Within DFT (r2SCAN), L12 Fe$_{3}$Pd is found to have a volume of 13.0 A^3/atom. As measured, it has a volume of 13.91 Å³/atom (diffraction).
PdTe (R-3m) was studied in DFT (LDA), where its mean density of states in a window of roughly ±0.2 eV centred on E$_{F}$ equals 0.518 states/eV per atom and its mean carrier speed at the Fermi energy equals 7.711 10⁵ m/s.
Ga$_{2}$Al$_{3}$P$_{2}$As$_{3}$ (R3m, rhombohedral) was studied in DFT-PBEsol, where its ΔH$_{f}$ equals -0.42 eV atom⁻¹.
CuAu-I Ga$_{0.5}$Al$_{0.5}$As (-0.5% biaxial strain in the (001) plane) was studied in DFT (LDA), where its hole eff. mass (directional harmonic avg.) equals 0.157 m_0, its strain energy equals 0.409 meV atom⁻¹ and its mean in-plane stress (negative in compression) equals -0.594 GPa.
Within DFT-PBE, willemite-II Si3N4 (I-43d) (+2% uniaxial strain along [001], other dimensions held) (remark: without LO-TO splitting) is found to have an ω$_{max}$(Γ) of 885 cm-1. Measurements on unstrained Si3N4 (beta, P63/m) find a highest zone-centre phonon of 1045 cm⁻¹ (ceramic, 300 K, micro-Raman).
Within PET-MAD-S 1.6+D3(BJ) (machine-learned potential), a 2D sheet of tungsten disulfide (WS$_{2}$) (-1% biaxial strain in its plane) is found to have a strain energy of 3.665 meV atom⁻¹ and an average in-plane stress σ$_{2D}$ (+ tensile, − compressive) of -2.023 N/m.
Within DFT-PBE, Rb4PtPdF12 (R-3m) is found to have a volume of 18.9 A^3/atom.
Within DFT (r2SCAN), Au3In4Sn2 (P-3m1) (+2.25% uniaxial strain along [0001], other dimensions held) is found to have an avg. NN distance r$_{NN}$ of 2.873 Å, a shortest Sn–neighbor distance in the first coordination shell of 2.895 Å and a longest Sn bond length in the first coordination shell of 2.925 Å.
Within SevenNet-l3i5 (machine-learned potential), Sc$_{2}$GaN$_{3}$ (P$\bar{3}$m1, trigonal) is found to have a lowest zone-center optical phonon frequency (negative if imaginary) of 75.38 cm-1.
Within DFT-PBE, Al$_{7}$InN$_{4}$P$_{4}$ (Cm, monoclinic) (+1% biaxial strain in the (010) plane) is found to have a volume of 15.8 A^3/atom.
Within PET-MAD-S 1.6 (machine-learned potential), marcasite-type nickel diarsenide (+1.6% biaxial strain in the (001) plane) is found to have a strain energy of 5.055 meV atom⁻¹ and a mean in-plane stress (negative in compression) of 3.013 GPa.
CdHgSe2 (P-4m2) (-1% biaxial strain in the (001) plane) was studied in WC, where its lowest zone-center optical phonon frequency (negative if imaginary) equals 23.95 cm-1.
KFe$_{2}$BiAs (I4mm, tetragonal) (+1.5% biaxial strain in the (100) plane) was studied in WC (remark: doubtful), where its strain energy equals -0.239 meV atom⁻¹.
Within MACE-MPA-0 (machine-learned potential), CoZn (P$\bar{6}$m2, hexagonal) is found to have a ΔH$_{f}$ of 0.03 eV atom⁻¹.
Within DFT (r2SCAN), iron (Fe) (I4/mmm, tetragonal) (-0.8% uniaxial strain along [100]) is found to have a volume of 11.3 A^3/atom. Measurements on unstrained Fe (Im-3m) find a volume of 11.73 Å³/atom (diffraction).
Sn$_{2}$PtS$_{5}$Se (Cm, monoclinic) was studied in PBE+D3(BJ), where its hole eff. mass (directional harmonic avg.) equals 0.464 m_0.
cesium copper tribromide (CsCuBr$_{3}$) (C222$_{1}$, orthorhombic) (-1% biaxial strain in the (010) plane) was studied in DFT (r2SCAN), where its calculated direct band gap equals 0.439 eV.
Ga4AsSb3 (Cm) (at 0.5 GPa) was studied in MACE-MPA-0 (machine-learned potential), where its volume equals 28.0 A^3/atom.
Within DFT-PBE, rocksalt indium monoselenide (Fm$\bar{3}$m, cubic) is found to have a ΔH$_{f}$ of -0.46 eV atom⁻¹. Measurements on InSe (phase not stated) find a formation enthalpy of -0.607 eV/atom (298 K).
Within PBE0, AlLiBr4 (Cmmm, No. 65) is found to have a calculated direct band gap of 4.306 eV.
Within revPBE, ScVW (Imma, orthorhombic) is found to have a mean density of states in a window of roughly ±0.2 eV centred on E$_{F}$ of 1.660 states/eV per atom, an electron spin polarization in an energy window around E$_{F}$ of -14.04 % and a maximum atom-resolved spin moment of 0.494 Bohr magnetons.
Within HSE06@PBE, Na$_{2}$TaAsO$_{6}$ (R$\bar{3}$, rhombohedral) is found to have a calculated direct band gap of 4.199 eV.
Within hybrid DFT (HSE06), AsTaO$_{4}$ (Cmmm, orthorhombic) is found to have a calculated energy band gap of 1.92 eV.
A 2D sheet of tantalum diselenide (TaSe$_{2}$) was studied in rev-vdW-DF2, where its vacuum work function equals 5.54 eV.
Within MACE-MPA-0 (machine-learned potential), NbMo$_{2}$CN$_{2}$ (P3m1, trigonal) (+1.5% shear strain between [0001] and [11-20]) is found to have a strain energy of 0.677 meV atom⁻¹ and a shear stress τ of 1.381 GPa.
Within DFT-PBEsol, Zr$_{2}$InC MAX phase (-3% biaxial strain in the (0001) plane) is found to have a calculated energy band gap of 0.00 eV.
WC-type molybdenum monocarbide was studied in LAK, where its mean density of states in a window of roughly ±0.2 eV centred on E$_{F}$ equals 0.194 states/eV per atom and its mean carrier speed at the Fermi energy equals 5.524 10⁵ m/s.
Within DFT-PBE, a 2D sheet of ordered Sn$_{0.5}$Ge$_{0.5}$Te$_{2}$ is found to have a vacuum work function of 5.05 eV.
Within DFT-PBE, HfTaMoC$_{3}$ (C2/c, monoclinic) (+2% uniaxial strain along [010], other dimensions held) is found to have a mean density of states in a window of roughly ±0.4 eV centred on E$_{F}$ of 0.410 states/eV per atom, a strain energy of 7.192 meV atom⁻¹ and a uniaxial stress (tension positive) of 9.849 GPa.
In$_{5}$AlP$_{6}$ (Cm, monoclinic) was studied in AM05, where its CBM effective mass equals 0.08 m_0.
A 2D sheet of WMoS$_{2}$Se$_{2}$ was studied in GFN1-xTB (tight binding) (remark: without LO-TO splitting), where its ω$_{max}$(Γ) equals 399 cm-1.
Within DFT-PBEsol, Rb2AgSb (Cmcm) is found to have a CBM effective mass of 0.44 m_0.